At the HISS+SOC level, CaHfO₃ (space group #63) shows a computed bandgap of 5.56 eV. Measurements on InAs0.50Sb0.50 (alloy, zinc blende, F-43m) find a band gap of 0.11 eV (film, 5 K, magneto-infrared transmission). At the rMS-RPBEl level, In2AsSb (space group P4/nmm) shows a computed bandgap of 0.00 eV. According to HISS, Pb5Se4Te (space group R-3m) has a computed bandgap of 0.94 eV. At the revM06 level, KRhTe2 (space group P-3m1) shows a computed bandgap of 2.18 eV. According to HSE06 hybrid DFT, ordered Cd₀.₅Hg₀.₅Sn₀.₅Ge₀.₅As₂ (space group #82) has a computed bandgap of 0.00 eV. Experimentally, Mg0.25Zn0.75S (alloy, P63mc) has a band gap of 3.95 eV (film, 300 K, optical transmission). At the DFT (PBEsol) level, ordered Mg₀.₂₅Zn₀.₇₅S (space group #115) shows a computed bandgap of 2.30 eV. At the LDA+SOC level, InBPSb (space group #160) (-0.5% uniaxial deformation along [0001]) shows a computed bandgap of 0.29 eV. According to HSE06 hybrid DFT, K₅AgO₂S (space group #123) has a computed bandgap of 2.89 eV. According to evGW0@PBEsol, TlCdPCl₆ (space group #149) has a computed bandgap of 4.10 eV. According to B3LYP, ZrGe2C3 (space group Imm2) has a computed bandgap of 2.13 eV. At the r²SCAN0 level, BaNiF₆ (space group #166) shows a computed bandgap of 4.95 eV. At the HSE12s+SOC level, Lu₄NO₃ (space group #221) shows a computed bandgap of 0.00 eV. Experiment gives unstrained ScN (Fm-3m) a band gap of 0.9 eV. According to HSE06 hybrid DFT, rock salt ScN (space group #225) (+4.5% uniaxial deformation along [111]) has a computed bandgap of 0.83 eV. At the BEEF-vdW level, ordered Ba₀.₅Sr₀.₅ZnIn (space group #8) shows a computed bandgap of 0.00 eV. According to HSE06 hybrid DFT, LaCN2Br (space group P21/m) has a computed bandgap of 4.58 eV. At the DFT (PBEsol) level, CaCrOS (space group #36) shows a computed bandgap of 0.00 eV.